## 4H-germanium, (0001)-oriented surface, 13.1-Å-thick slab passivated with hydrogen
DFT-r2SCAN results
theoretical direct band gap: 0.521 eV

## ordered Na₃OCl₀.₅I₀.₅ (P4/mmm)
PBE0@PBE results
theoretical E_g: 4.20 eV

## fcc aluminum, (1 1 0)-oriented surface, 8.5 Å slab
DFT-PBEsol results
vacuum work function: 3.95 eV
expt.: work function = 4.28 eV (fcc, (110) face)

## YZnPO (R-3m), (11-20) surface, 9.6 Å film
DFT-PBEsol results
valence band maximum below the vacuum level: 4.16 eV

## WGe (P2₁3)
DFT-PBE results
unit cell dimension a: 5.004 Å
volumetric mass density: 13.60 g/cm^3
mean distance to the closest neighbouring atom: 2.509 Å
shortest interatomic distance: 2.509 Å

## TaVO5 (P21/m), (010) surface, 9.3 Å film
DFT-r2SCAN results
mean distance to the closest neighbouring atom: 1.787 Å
slab thickness between the outermost nuclei: 8.530 Å
shortest interatomic distance: 1.597 Å

## B20 NiSi (P213), (001) surface, 6.7 Å film
DFT (LDA) results
density of states within about 0.2 eV of the Fermi energy: 0.380 states/eV per atom

## ordered Ge₀.₅Si₄.₅C₂ (Cm), neutral Siᵢ, pure-element reservoirs, 42-atom supercell
DFT-r2SCAN results
E_form: 4.07 eV

## BaGa₃Sn₂ (P-3m1)
rVV10 results
remark: doubtful: it includes the strain energy of another functional's geometry
enthalpy of mixing ΔH_mix from the P6/mmm end members BaSn₅ and BaGa₅: -3.769 meV atom⁻¹

## LaYGa₂O₆ (I-42m)
DFT-PBEsol results
volumetric mass density: 6.836 g/cm^3
mean distance to the closest neighbouring atom: 2.043 Å
unit cell dimension a: 5.389 Å
length of lattice vector c: 7.749 Å
average distance between La and its 8 nearest neighbours: 2.589 Å
average distance between Y and its 8 nearest neighbours: 2.501 Å

## ordered Ge₀.₅Si₂.₅N₄ (Pm), S_{N} (site 6 of 8), substituted fraction x = 1/24
DFT-PBEsol results
remark: doubtful
energy of substitution: 4.75 eV

## monoclinic aluminium niobate, (0 0 1)-oriented surface, 6.2 Å slab
DFT-PBEsol results
valence band maximum below the vacuum level: 6.89 eV